Simulation summary

CuHf2As3 in P-4m2 by rev-vdW-DF2 → volume 18.2 Å³/atom
cubic perovskite SrSiO3, at 15 GPa by rigid-ion Morse (force field) → volume 9.8 Å³/atom; vs experiment: SrSiO3 (C2/c) at ambient pressure: volume 14.87 Å³/atom (293 K, diffraction)
rhombohedral VB2 in #166 by r²SCAN+rVV10 → volume 8.8 Å³/atom; vs experiment: VB2 (P6/mmm): volume 7.82 Å³/atom (diffraction)
BaCuSb in P-6m2 by AM05 → volume 28.1 Å³/atom
trigonal Zr3Se5Te in #156 by r²SCAN+D3(BJ) → volume 26.4 Å³/atom
trigonal Sc3NiPt2 in #164 by GGA-PBEsol → volume 16.7 Å³/atom
rhombohedral In3Al2P3Sb2 in #160 by r²SCAN → volume 27.1 Å³/atom
tetragonal Li2AlBSe4 in #82 by LDA → volume 19.7 Å³/atom
MoSi2-type Au2Al in #139, (001)-plane biaxial strain: +1% by LDA → volume 16.0 Å³/atom
orthorhombic Cu2SnS3 in #44 by r²SCAN+SOC → volume 20.0 Å³/atom; vs experiment: Cu2SnS3 (Cc): volume 20.06 Å³/atom (293 K, diffraction)
tetragonal TiTaNb2Ge2 in #99 by GGA-PBEsol → volume 16.7 Å³/atom
NbZrCGe in P-6m2 by TM → volume 15.1 Å³/atom
hexagonal WTaRh6 in #187 by MACE-MPA-0 (machine-learned potential) → volume 14.6 Å³/atom
hexagonal TaInS2 in #187, uniaxial [0001] strain of +1.2% by WC → volume 20.6 Å³/atom
tetragonal MgVSn in #129, at 4 GPa by HSE → volume 18.4 Å³/atom
orthorhombic In5NAs4 in #44 by PET-OMat-S (machine-learned potential) → volume 26.4 Å³/atom
hexagonal Ti6NiAs2 in #189 by SCAN+rVV10 → volume 15.4 Å³/atom
orthorhombic Rb4SnPbAs4 in #23 by r²SCAN+rVV10 → volume 36.8 Å³/atom
trigonal ordered Zr0.5Ti0.5O in #150 by HSE → volume 11.5 Å³/atom
orthorhombic AcAg2BS4 in #23, uniaxial [100] strain of -1.2% by HSE → volume 20.1 Å³/atom
tetragonal NbRu in #129 by LDA → volume 15.4 Å³/atom; vs experiment: NbRu (P4/mmm): volume 15.21 Å³/atom (diffraction)
orthorhombic CaSn4S5 in #71 by r²SCAN+rVV10 → volume 24.1 Å³/atom
triclinic MnSnF6 in #2 by HISS → volume 16.3 Å³/atom; vs experiment: MnSnF6 (R-3): volume 14.93 Å³/atom (diffraction)
trigonal GaAl2P3 in #156, (0001)-plane biaxial strain: -3.6% by GGA-PBEsol → volume 19.3 Å³/atom